compound	space group	case	method	remark	result	experimental value
Na7O3(OH)	R3m	-	HSE06	-	calculated lowest direct bandgap 3.17 eV	-
Sn₈PtSr₇O₂₄	P4/mmm, #123	-	r2SCANh	-	calculated band gap 2.14 eV	-
Y2ThNi2	C2/m	-	r²SCAN	-	mean atomic volume 22.8 Å^3/atom	-
Nb₇LaS₁₆	Pmma, #51	-	r2SCAN+rVV10	-	mean atomic volume 20.6 Å^3/atom	-
BeMg₁₅Si₁₆As₃₂	P4̄, #81	-	r2SCANh	-	calculated band gap 1.95 eV	-
Al₂Pt₅Er	I4/mmm, #139	-	r²SCAN	-	mean atomic volume 15.6 Å^3/atom	-
Zr3S4	Cmmm	(201) surface	r²SCAN	-	r2SCAN E_ads(NH₃, molecular) -1.10 eV	-
TaNbTe2S2	P-3m1	(0001) surface	optB86b-vdW	-	work function 6.26 eV	-
alpha-stannous sulfide	-	-	vdW-DF3-opt2	-	mean atomic volume 24.4 Å^3/atom	volume = 24.31 Å³/atom (diffraction)
Al₃Ga₃Cu₂TeS₉	P1, #1	-	r²SCAN	-	ρ 3.64 g/cc; formation energy with respect to competing phases 51 meV/atom; cohesive energy E_c 3.97 eV/atom	-
CdBaTl₂Br₂F₄	P4/nmm, #129	-	r2SCAN+rVV10	-	ρ 6.75 g/cc; formation energy with respect to competing phases 79 meV/atom; cohesive energy E_c 3.78 eV/atom	-
ScSbO3	R-3	-	r²SCAN	-	mean atomic volume 17.1 Å^3/atom	-
15R-SiC	R3m	(01-15) surface	r²SCAN	may be polar	γ_surf 3.50 J/m2	SiC (hexagonal, P63mc): mean surface energy = 3 J/m²
Li2Ni2Ga2Al	R-3m	-	r²SCAN	-	net spin moment 0.00 μB per atom	-
Cu₆KO₈(201̄)	C2/m, #12	-	r2SCAN+U+rVV10	perhaps lowered by a distortion	γ_surf 0.47 J/m2	-
Au₃CuU₂	Fmmm, #69	-	r²SCAN	-	calculated band gap 0.00 eV	-
YSb₃Se₆(102̄)	P2₁/m, #11	-	r2SCAN+rVV10	-	γ_surf 0.28 J/m2	-
orthorhombic praseodymium orthoaluminate	-	-	r²SCAN	4f moments left out	net spin moment 0.00 μB per atom	-
Sn₄AlCu₃Ir₂Hf₅	Cmc2₁, #36	-	r²SCAN	-	formation energy per atom -0.51 eV/atom	-
CdPtMn(015)	Imm2, #44	-	r²SCAN	-	γ_surf 1.23 J/m2	-
Ti5O7	C2/m	-	r2SCAN+U	-	mean atomic volume 11.2 Å^3/atom	-
MoY₆O₁₂	R3̄, #148	-	r²SCAN	-	mean atomic volume 13.5 Å^3/atom	-
Cu₂GeTe₂S(010)	Imm2, #44	-	r²SCAN	-	γ_surf 0.26 J/m2	-
RhTi2Se4	C2/m	-	r²SCAN	-	elastic shear modulus 49 GPa; Young's modulus (Y) 124 GPa	-
γ-germanium(II) selenide	P6₃mc, #186	-	HSE06	-	calculated band gap 0.17 eV	GeSe (P63mc): optical gap = 0.5 eV (nanostructure, doped, 295 K, synchrotron FTIR absorbance)
Cu2PdAuO4	Pnnm	-	r²SCAN	the magnetic order is undecided	largest site-resolved magnetic moment 0.50 μ_B; μ_0M 0.00 T; absolute DOS spin polarization at E_F 0.00 %; magnetic energy difference ΔE = E_other − E_FM (lowest-energy other order) -3 meV per magnetic atom	-
Sr₃C₁₄O₃	P2₁, #4	-	r2SCAN+rVV10	-	mean atomic volume 11.4 Å^3/atom	-
RhAsSe	P2₁3, #198	-	r²SCAN	-	high-frequency dielectric constant ε_∞ (r2SCAN) 18.76	-
ScPSe	Pnma, #62	-	r²SCAN	-	mean atomic volume 18.4 Å^3/atom	-
Fe₁₅O₁₆(001)	P1̄, #2	-	r2SCAN+U+rVV10	-	valence band maximum below the vacuum level 4.64 eV	-
Zr₂Be₃O₇	P4̄2₁m, #113	-	r²SCAN	-	mean atomic volume 9.2 Å^3/atom	-
Fe₄YB	P6/mmm, #191	-	r²SCAN	-	mean atomic volume 13.1 Å^3/atom	-